Simulation summary

Compound; Symmetry; System; experiment; Method; Remark; Result
In4AlGa3As4Sb4; R3m, No. 160; -; -; PBEsol+D3(BJ); doubtful: it includes the strain energy of another functional's geometry; energy of mixing from InGaAsSb and InAlAsSb in the R3m structure 0.600 meV/atom
WMo3C4 (tungsten molybdenum carbide); P6_3/mmc, No. 194; Cl_C (next to 6 Mo), 1 in 16; -; PW91; -; density of states within about 0.4 eV of the Fermi level 0.317 states/eV per atom
cesium hexafluorogermanate; P-3m1, No. 164; -; -; PET-MAD-S 1.6+D3(BJ) (machine-learned potential); -; formation energy -3.06 eV per atom
Li2GeO3; Cmc21; (100) surface, 9.6 Å film; bulk Li2GeO3 (Cmc21): optical gap = 6.0 eV; HSE06@PBE; -; calculated smallest direct gap 5.598 eV
MgCdZnO3 (magnesium cadmium zinc oxide); P3m1, No. 156; neutral V_O (next to 1 Mg and 3 Zn), 24-atom cell; -; PBE; -; "mean outward shift of the defect site's first shell of neighbours -0.037 Å; largest shift of a host atom 0.050 Å"
β-stannous fluoride; P2_12_12_1, No. 19; -; -; PBEsol; -; calculated band gap 3.08 eV
RbMnSb; P4/nmm; under -1.5% of biaxial strain in the (001) plane (on the ordered crystal's own axes); unstrained RbMnSb (P4/nmm): ordered moment = 4.22 μB (powder, for Mn, 9.9 K, neutron diffraction); PBEsol; -; largest spin moment on one atom 3.729 μB
h-MgO; P63/mmc; (0001) surface, 8.5 Å film; bulk MgO (Fm-3m): band gap = 7.8 eV; PBE; -; calculated smallest direct gap 3.493 eV
(311) vanadium surface; Im-3m, No. 229; 5.9 Å film; bulk V (Im-3m): band gap = 0 eV (a metal, no gap); PBEsol; -; calculated band gap 0.00 eV
(100) W2Co2CSe surface; Pmn2_1, No. 31; 3.8 Å film; -; PBEsol; -; surface energy 1.45 J/m²
Au3MgZn2; P-3m1; -; -; r2SCAN+D4; -; calculated band gap 0.00 eV
NbAsBr; Cm, No. 8; -; -; LDA; doubtful: it includes the strain energy of another functional's geometry; formation energy -0.55 eV per atom
potassium tetrafluoropalladate(II); I4/mmm, No. 139; (001) facet, 6.4 Å film; -; PBEsol; -; work function 2.90 eV
Ta; -; (001) film, about 13 Å thick, with In for the outermost Ta; -; LDA (VWN); -; calculated band gap 0.00 eV
intermetallic ZnAl2; P-3m1, No. 164; -; -; PBEsol; -; density of states within about 0.4 eV of the Fermi level 0.380 states/eV per atom
intermetallic WMo2; P-3m1, No. 164; Cr_W, 16.7% Cr; -; rev-vdW-DF2; -; density of states within about 0.4 eV of the Fermi level 0.611 states/eV per atom